DFT results

Compound, Space group, Case, Functional, Remark, Result, measured
3R-WS2, R3m, -, GFN1-xTB (tight binding), doubtful: it relaxed to a cell whose proportions differ from the given one's by over 8%, Voigt–Reuss–Hill shear modulus 38.57 GPa; Hill Young's modulus EH 95.89 GPa; elastic stiffness c11 207.3 GPa; elastic stiffness c12 39.98 GPa; elastic stiffness c13 15.36 GPa, WS2 (P63/mmc): Young's modulus 302.4 GPa (monolayer)
AuBiClSb, "R3m, #160", pressurized to 1 GPa, LDA, doubtful, direction-averaged hole mass mh (harmonic mean) 0.204 m_0, -
K2TaBiO6, Amm2, -, rVV10, -, calculated bandgap energy 0.00 eV, -
Al2TaNbO8, Pnc2, -, LDA, -, direction-averaged hole mass mh (harmonic mean) 1.415 m_0, -
cubic double perovskite AgBa2IO6, -, -, MACE-MPA-0 (machine-learned potential), -, longitudinal sound velocity vl (polycrystalline) 4.135 km/s; shear sound speed (polycrystalline) 2.216 km/s; θD^el 292.9 K, -
LaLuO3, "P3m1, #156", -, GW (G0W0 from PBE), doubtful, calculated bandgap energy 5.35 eV, "LaLuO3 (Pnma): optical gap 5.6 eV (at an unstated temperature, on a single crystal)"
GeCSn6, Cm, -, PET-OMat-S (machine-learned potential), -, bulk modulus B 42 GPa, -
NbO6Sr2Zr, "P4/mmm, #123", -, r²SCAN+rVV10, -, density of states N(E) averaged over approximately EF ± 0.2 eV 0.221 states/eV per atom, -
NiO, "Fm-3m, #225", -, AM05, not the ground state, calculated bandgap energy 0.00 eV, band gap 3.6 eV
TiCoNi2Al2, Amm2, at 8 GPa, MS2, -, density of states N(E) averaged over approximately EF ± 0.2 eV 0.585 states/eV per atom, -
BiIn3Se2Te4, "Imm2, #44", -, PW91, doubtful: it includes the strain energy of another functional's geometry, ΔHf -0.17 eV/atom, -
B2 AlRh, -, -, PBEsol, -, bulk modulus B 209 GPa, -
Cd2MgS4Zn, "P3m1, #156", -3.6% strain applied along the [11-20] axis, PBEsol, -, low-frequency dielectric constant 8.7, -
CNRuTa, "P63mc, #186", -, PBEsol, -, ΔHf -0.12 eV/atom, -
La2O7ScTa, "Cmmm, #65", -, MACE-MPA-0 (machine-learned potential), -, mean atomic volume 14.5 Å^3/atom, -
Ru2Co2Cu3Al7, P4mm, at 3 GPa, PBE, -, unit-cell edge length a 2.950 angstrom; c lattice constant 20.45 angstrom; mass density 6.524 g cm⁻³; average distance from each atom to its closest neighbor 2.525 angstrom; shortest Al–neighbor distance in the first coordination shell 2.450 angstrom; maximum distance from Al to its first-shell neighbors 3.028 angstrom, -
AsO6Pb2V, "P4/mmm, #123", -, PBEsol, -, mean atomic volume 11.8 Å^3/atom, -
PbHgS2, R3m, -, GLLB-SC, -, calculated lowest direct bandgap 1.647 eV, -
AuSbSn8, "C222, #21", -0.75% (010) biaxial strain, PBEsol, "doubtful: the k-mesh, or the interpolation on it, may be too coarse", shortest Sb–neighbor distance in the first coordination shell 3.088 angstrom; maximum distance from Sb to its first-shell neighbors 3.147 angstrom, -
S4VW, -, "two-dimensional crystal, in-plane εxx = εyy = +3%", PBEsol, -, work function φ 5.96 eV, -
Ge2SiSn, "P3m1, #156", -3% strain applied along the [1-100] axis, MACE-MPA-0 (machine-learned potential), -, mean atomic volume 25.0 Å^3/atom, -
CuNiCl4, Cmmm, on the lattice of CuFeCl4, AM05, doubtful: it relaxed to a cell whose proportions differ from the given one's by over 8%, magnetization M 0.17 μ_B/atom, -
OZr3, "R-3c, #167", -, r2SCAN, -, mean atomic volume 18.0 Å^3/atom, volume 17.83 Å³/atom (diffraction)
Ce2I2Te, -, "two-dimensional crystal, in the La2TeI2 lattice", LDA, -, average distance from each atom to its closest neighbor 3.111 angstrom; out-of-plane distance between the outermost atoms 7.231 angstrom; average nearest-neighbor distance at the 6-coordinate Ce site 3.124 angstrom, -